DFT results

MoCr (Pm-3m), (110) surface, 10.5 Å film by DFT-r2SCAN -> vacuum work function 4.7 eV
HfZr4N4 (I4/m), Bi substituting for Hf, 1 in 4 by GAM -> N(E) within ~0.4 eV of E_F 0.381 states/eV per atom
La₅CoSn (P4/mmm), Au substituting for Co, 1 in 4 by DFT-PBEsol -> substitution energy -1.2 eV
La2RhPtP2 (P3m1), neutral Rh-on-P antisite (next to 3 Rh), 54-atom cell by r²SCAN+SOC -> N(E) within ~0.4 eV of E_F 0.443 states/eV per atom
FrNbOBr4 (C2), S substituting for O, 1 in 5 by DFT-HSE06 (remark: doubtful: the cell isn't fully relaxed) -> calculated maximum gap around the Fermi energy 2.869 eV, calculated HOMO-LUMO energy gap ΔE_HL 2.869 eV
IrNi (R-3m), (10-10) surface, 6.1 Å film by DFT-PBEsol -> vacuum work function 5.2 eV
Ti₂TaNb₃Mo₁₀ (Pmmm) by MACE-MPA-0 (machine-learned potential) -> bulk modulus 243 GPa
Pd₂Cd₃In₃ (Amm2) by AM05 -> calculated band gap 0.0 eV
CuSnSbSe3 (P21/m), (110) surface, 10.7 Å film by HISS -> calculated band gap 1.5 eV
Ti5S4 (I4/m), Se substituting for S, 1 in 12 by DFT-PBEsol -> substitution energy 0.6 eV
Heusler Rh₂CuSn by PET-OMat-S (machine-learned potential) -> cell volume per atom 15 Å^3/atom; vs expt.: volume 14.51 Å³/atom (diffraction)
Ti₆Bi₂P (P-62m) by MACE-MPA-0 (machine-learned potential) -> G_H 56.79 GPa, Young's modulus (Voigt–Reuss–Hill average) 145.9 GPa, C11 211.9 GPa, C12 93.53 GPa, C13 83.99 GPa, C33 119.7 GPa
Y₃CBi (1 0 0) surface (P4/mbm), 10.3 Å film by v2-sregTM -> N(E) within ~0.2 eV of E_F 0.831 states/eV per atom
Mg₈PdAu₂ (0 0 1) surface (Immm), 6.2 Å film by DFT (LDA) (remark: doubtful: it includes the strain energy of another functional's geometry) -> surface formation energy 1.2 J/m2
Pb₆S₂Te₃Se (C2) by TPSSh -> calculated band gap 0.9 eV
BiCoO₃ (1 0 0) surface (Pnma), 10.9 Å film by DFT (LDA) -> electron affinity χ 5.0 eV
ScIrGa (0 0 1) surface (Pnma), 3.7 Å film by DFT-PBEsol -> vacuum work function 3.9 eV
Ga₂BP₃ (Cm) by DFT-PBEsol -> effective mass of electrons 0.31 m_0
ordered LiTe₀.₅S₁.₅ (0 1 0) surface (P2₁/c), 11.3 Å film by MACE-MPA-0+D3(BJ) (machine-learned potential) -> surface formation energy 1.0 J/m2
Ta₄Ga₂N (1 0 0) surface (Pbam), 3.6 Å film by r²SCAN+SOC -> vacuum work function 4.3 eV
Cs₂ZnSbH (P2₁/m) by DFT-PBEsol -> bulk modulus 15 GPa
K₂PbSeTe (P2₁/m) by DFT-HSE06 -> a-axis length 9.462 Å, lattice constant b 4.577 Å, c-axis length 9.920 Å, density ρ 3.904 g/cc, average distance from each atom to its closest neighbor 2.992 Å, interaxial angle β in the conventional cell 103.1 °
Lu₂Te₃ (11-20) surface (R-3), 11.0 Å film by DFT-PBEsol -> surface formation energy 0.6 J/m2
ZrGe2Si3N8 (Cc) by DFT-HSE06 -> calculated maximum gap around the Fermi energy 4.440 eV, calculated HOMO-LUMO energy gap ΔE_HL 4.440 eV
WSiC2 (R3m), (11-20) surface, 6.2 Å film by DFT-PBEsol -> ionization energy 4.8 eV
Ge2SbSe3 (P-1), neutral Se vacancy (next to 3 Ge), 36-atom cell by DFT (LDA) -> N(E) within ~0.4 eV of E_F 0.218 states/eV per atom
MoPt₂ (1 0 0) surface (Immm), 5.5 Å film by vdW-DF3-opt1 -> vacuum work function 5.3 eV
In₂Al₅As₅Sb₂ (Cm) by DFT-HSE06 -> calculated maximum gap around the Fermi energy 1.171 eV, calculated HOMO-LUMO energy gap ΔE_HL 1.171 eV
CoPSe (Pbca) by WC -> calculated E_g (direct) 0.818 eV
Zr₂InN (11-20) surface (R-3m), 6.5 Å film by DFT-r2SCAN -> surface formation energy 1.7 J/m2
SrScAgTe₃ (1 0 0) surface (P2₁/m), 16.2 Å film by AM05 -> ionization energy 5.0 eV
stannite Cu₂HgGeS₄ (I-42m) by DFT-HSE06 -> calculated maximum gap around the Fermi energy 1.121 eV, calculated HOMO-LUMO energy gap ΔE_HL 1.121 eV; vs expt.: Cu2HgGeS4 (high-temperature orthorhombic, Pmn21): band gap 1.6 eV